{"formula": "Ca2MgN6C6O6", "sg": "R-3", "xc": "HSE06", "mass density [g/cm^3]": 2.771, "mean distance to the closest neighbouring atom [Å]": 1.459, "unit-cell parameter a [Å]": 6.667, "unit-cell parameter c [Å]": 16.65, "mean Ca-site bond distance (CN = 9) [Å]": 2.652}
{"formula": "Mo2P3", "sg": "P-6m2", "case": "+2.25% (0001) biaxial strain, out-of-plane dimension fixed", "xc": "HSE06", "lowest optical phonon frequency at Γ (imaginary shown as negative) [cm^-1]": 146.4}
{"formula": "RbNa2BiBr6", "sg": "R3", "xc": "r2SCAN", "directionally averaged hole effective mass (harmonic mean) [m_e]": 2.943}
{"formula": "Rh2CoSb", "sg": "I4/mmm", "xc": "TASK", "density of states within about 0.2 eV of the Fermi energy [states/eV per atom]": 0.383, "average vF [10⁵ m/s]": 5.370, "degree of spin polarisation around EF [%]": -22.52, "highest spin moment of any atom [μ_B]": 2.043, "experiment": "ordered moment = 2.24 μB (tetragonal D022 Heusler, single crystal, for Co, 10 K, single-crystal neutron diffraction)"}
{"formula": "CuZn2BS4", "sg": "I-4", "xc": "SevenNet-l3i5 (machine-learned potential)", "arithmetic mean of the Voigt and Reuss shear moduli [GPa]": 33.58, "E_Hill [GPa]": 88.00, "elastic modulus C11 [GPa]": 105.7, "elastic modulus C12 [GPa]": 62.65, "elastic modulus C13 [GPa]": 62.92, "elastic modulus C33 [GPa]": 107.2}
{"formula": "Ta4NiIr7", "sg": "C2/m", "case": "-1% biaxial strain in the (001) plane", "xc": "PET-OMat-S (machine-learned potential)", "volume [Å³ per atom]": 15.1}
{"formula": "TaPt2SSe5", "sg": "P3m1", "case": "at 3 GPa", "xc": "r²SCAN+D3(BJ)", "lowest optical phonon frequency at Γ (imaginary shown as negative) [cm^-1]": 30.10}
{"formula": "N", "sg": "P63/mmc", "xc": "DD-PBE0", "calculated smallest direct gap [eV]": 14.68, "experiment": "N2 (Pa-3): optical gap = 8.5 eV (film, 6 K, VUV absorption)"}
{"formula": "Co4AlIn2Ge", "sg": "Pmmm", "case": "+1.5% biaxial strain in the (001) plane", "xc": "PBEsol", "density of states within about 0.2 eV of the Fermi energy [states/eV per atom]": 0.520, "degree of spin polarisation around EF [%]": 29.53, "highest spin moment of any atom [μ_B]": 0.629, "strain energy per atom [meV atom⁻¹]": 5.183, "mean in-plane stress σ∥ (positive = tensile) [GPa]": 4.087}
{"formula": "Ba2ZnCuAl6", "sg": "R-3m", "xc": "OFR2", "remark": "doubtful: it includes the strain energy of another functional's geometry", "formation energy [eV per atom]": -0.13}
{"formula": "CdTe", "case": "uniaxial strain ∥ [110]: +1.6%", "xc": "PBEsol+D3", "remark": "without LO-TO splitting", "highest Γ-point phonon frequency [cm^-1]": 159, "experiment": "unstrained CdTe (F-43m): highest zone-centre phonon = 141 cm⁻¹ (Raman scattering)"}
{"formula": "ScLuO3", "sg": "P-6m2", "xc": "SevenNet-l3i5 (machine-learned potential)", "formation energy [eV per atom]": -3.42}